{"formula": "ScAlF6", "sg": "Fm-3m", "xc": "DFT-r2SCAN", "cell volume per atom [Å³ per atom]": 13.9}
{"formula": "Ti₅C₄O", "sg": "R3̄m, No. 166", "xc": "DFT-r2SCAN", "cell volume per atom [Å³ per atom]": 10.1}
{"formula": "Sc6ReO12", "sg": "R-3", "xc": "DFT-r2SCAN", "cell volume per atom [Å³ per atom]": 11.3}
{"formula": "laurionite-type Pb(OH)I", "experiment": "volume 21.56 Å³/atom (diffraction)", "xc": "DFT-r2SCAN", "cell volume per atom [Å³ per atom]": 22.1}
{"formula": "Cs₂LiVO₄", "sg": "Cmc2₁, No. 36", "experiment": "volume 19.02 Å³/atom (diffraction)", "xc": "DFT-r2SCAN", "cell volume per atom [Å³ per atom]": 18.9}
{"formula": "Zn₂MoO₄(SeO₃)", "sg": "P2₁, No. 4", "experiment": "volume 13.87 Å³/atom (293 K, diffraction)", "xc": "DFT-r2SCAN", "cell volume per atom [Å³ per atom]": 13.9}
{"formula": "langasite-type Ba₃Fe₃NbSi₂O₁₄", "xc": "r2SCAN+U", "cell volume per atom [Å³ per atom]": 14.5}
{"formula": "ThNCl", "sg": "P4/nmm, No. 129", "xc": "DFT-r2SCAN", "cell volume per atom [Å³ per atom]": 19.5}
{"formula": "K₂LiVO₄", "sg": "C2/m, No. 12", "experiment": "volume 15.24 Å³/atom (diffraction)", "xc": "DFT-r2SCAN", "cell volume per atom [Å³ per atom]": 15.0}
{"formula": "Cu4TiSe4", "sg": "I-42m", "xc": "DFT-r2SCAN", "cell volume per atom [Å³ per atom]": 19.7}
{"formula": "Ho₂Sn₂O₇", "sg": "Fd3̄m, No. 227", "xc": "DFT-r2SCAN", "cell volume per atom [Å³ per atom]": 12.6}
{"formula": "Ni₂FeSe₄", "sg": "C2/m, No. 12", "xc": "DFT-r2SCAN", "cell volume per atom [Å³ per atom]": 17.9}
{"formula": "BaSrMgSbP", "sg": "Cmc2₁, No. 36", "xc": "r2SCAN+rVV10", "cell volume per atom [Å³ per atom]": 32.0}
{"formula": "Rb2MnH5", "sg": "P4/mmm", "xc": "DFT-r2SCAN", "cell volume per atom [Å³ per atom]": 18.3}
{"formula": "Zr₃N₂", "sg": "Immm, No. 71", "xc": "DFT-r2SCAN", "cell volume per atom [Å³ per atom]": 14.7}
{"formula": "AgTi₂(PO₄)₃", "sg": "R3̄c, No. 167", "xc": "DFT-r2SCAN", "cell volume per atom [Å³ per atom]": 12.9}
{"formula": "BiAl₂Se₄", "sg": "P4/nnc, No. 126", "xc": "r2SCAN+rVV10", "cell volume per atom [Å³ per atom]": 27.0}
{"formula": "ordered Mg₀.₁₂₅Cd₀.₈₇₅O", "sg": "P3m1, No. 156", "xc": "DFT-r2SCAN", "cell volume per atom [Å³ per atom]": 15.6}
{"formula": "Sr₄PbI₄", "sg": "C2/m, No. 12", "xc": "r2SCAN+rVV10", "cell volume per atom [Å³ per atom]": 42.4}
{"formula": "BiAsO₄", "sg": "I4₁/a, No. 88", "experiment": "volume 12.58 Å³/atom (diffraction)", "xc": "DFT-r2SCAN", "cell volume per atom [Å³ per atom]": 12.7}
{"formula": "cubic perovskite LaTiO₃", "experiment": "volume 12.05 Å³/atom (diffraction)", "xc": "r2SCAN+U", "cell volume per atom [Å³ per atom]": 12.3}
{"formula": "Cd₂Mn₃O₈", "sg": "C2/m, No. 12", "experiment": "volume 11.22 Å³/atom (diffraction)", "xc": "r2SCAN+U", "cell volume per atom [Å³ per atom]": 11.3}
{"formula": "LiFeP2O7", "sg": "P21", "experiment": "volume 11.60 Å³/atom (diffraction)", "xc": "r2SCAN+U", "cell volume per atom [Å³ per atom]": 11.7}
{"formula": "Ba2Cu2ZrS5", "sg": "C2/m", "xc": "DFT-r2SCAN", "cell volume per atom [Å³ per atom]": 22.3}